InBNP (space group P3m1) by PET-OMAD-S+D3(BJ) (machine-learned potential) -> mean atomic volume 14.8 Å3/atom
trigonal InGaP2 (space group P3m1), uniaxially strained by -1% along [0001] by r2SCAN -> mean atomic volume 22.8 Å3/atom
ThCu2Sn2 (space group P4/nmm) by PET-OMat-S (machine-learned potential) -> mean atomic volume 21.0 Å3/atom
PtPdSi2 (space group P21) by PET-OMat-S (machine-learned potential) -> mean atomic volume 15.2 Å3/atom
cubic InGe (space group F-43m) by SevenNet-0 (machine-learned potential) -> mean atomic volume 30.3 Å3/atom
orthorhombic ZrTa2VN4 (space group Cmmm), pressurized to 3 GPa by MACE-MPA-0 (machine-learned potential) -> mean atomic volume 10.5 Å3/atom
tetragonal RbCuO (space group I4/mmm), I4/m starting geometry by PBEsol -> mean atomic volume 21.4 Å3/atom; vs lab value: volume = 22.04 Å³/atom (diffraction)
tetragonal CsKH2F4 (space group I422), +2.4% isotropic strain within the (001) plane by PET-OMat-S+D3(BJ) (machine-learned potential) -> mean atomic volume 17.1 Å3/atom
cubic BaSrZr2O6 (space group Fm-3m), -1.6% isotropic strain within the (001) plane by LDA -> mean atomic volume 13.7 Å3/atom
rhombohedral InGaZnO4 (space group R3m) by vdW-DF-cx -> mean atomic volume 12.0 Å3/atom
BaFe9As2P3 (space group P63/mmc) by PBE -> mean atomic volume 14.0 Å3/atom
Si (space group P63/mmc) by SevenNet-l3i5 (machine-learned potential) -> mean atomic volume 14.5 Å3/atom; vs lab value: Si (Fd-3m): volume = 20.02 Å³/atom (298 K, diffraction)
Sc5InN6 (space group Cmmm), -3% biaxial strain in the (001) plane by MACE-MPA-0 (machine-learned potential) -> mean atomic volume 11.2 Å3/atom
orthorhombic TiTa2NbO8 (space group Immm) by MACE-MPA-0 (machine-learned potential) -> mean atomic volume 11.8 Å3/atom
orthorhombic InBN2 (space group Pmm2) by rev-vdW-DF2 -> mean atomic volume 12.5 Å3/atom
Co3Cu2 (space group C2/m), +1.6% biaxial strain in the (100) plane by MACE-MPA-0 (machine-learned potential) -> mean atomic volume 11.5 Å3/atom
hexagonal CsVBr3 (space group P6_3/mmc), FM ordering by PBEsol -> mean atomic volume 30.6 Å3/atom; vs lab value: CsVBr3 (P63/mmc): volume = 31.36 Å³/atom (diffraction)
monoclinic Al3B3N5P (space group Cm) by PBEsol -> mean atomic volume 10.3 Å3/atom
Mo4S7Se (space group Pm), -4.5% biaxial strain in the (001) plane by GFN1-xTB (tight binding) (remark: doubtful: it relaxed to a cell whose proportions differ from the given one's by over 8%) -> mean atomic volume 16.8 Å3/atom
tetragonal Ba2SrTi3O9 (space group P4mm), +1.6% isotropic strain within the (001) plane by PET-OMat-S+D3(BJ) (machine-learned potential) -> mean atomic volume 12.9 Å3/atom
tetragonal K2PtBr4 (space group P4/mmm), +1.6% isotropic strain within the (001) plane by PET-OMat-S (machine-learned potential) -> mean atomic volume 37.1 Å3/atom
Sn2GeSi (space group P-4m2), +0.5% uniaxial strain along [110] by PBE -> mean atomic volume 29.0 Å3/atom
orthorhombic TaRu3O8 (space group Cmmm) by PBEsol -> mean atomic volume 10.8 Å3/atom
BaCaZr2O6 (space group P4/mmm), at 2.5 GPa by PET-MAD-S 1.6 (machine-learned potential) -> mean atomic volume 14.1 Å3/atom
Ca2TiMnO6 (space group P4/mmm), at 4 GPa by LDA (remark: not the ground state) -> mean atomic volume 10.3 Å3/atom
SiGe3 (space group P3m1) by GFN1-xTB (tight binding) -> mean atomic volume 23.7 Å3/atom
PbFCl-type CaFCl by PBEsol -> mean atomic volume 16.7 Å3/atom; vs lab value: volume = 17.23 Å³/atom (diffraction)
rhombohedral BaSnS2 (space group R-3m) by LDA -> mean atomic volume 27.2 Å3/atom; vs lab value: BaSnS2 (P21/c): volume = 28.57 Å³/atom (diffraction)
CoZnO2 (space group P3m1), P3m1 order with 50% unlike pairs by PBEsol -> mean atomic volume 11.6 Å3/atom
La2Y3LuO9 (space group Cm), -3% biaxial strain in the (100) plane by PBE -> mean atomic volume 14.4 Å3/atom
cubic NiHgF3 (space group Pm-3m), FM ordering by PBEsol -> mean atomic volume 12.8 Å3/atom
monoclinic Sc2InGa3N6 (space group Pm) by PET-OMAD-S (machine-learned potential) -> mean atomic volume 10.6 Å3/atom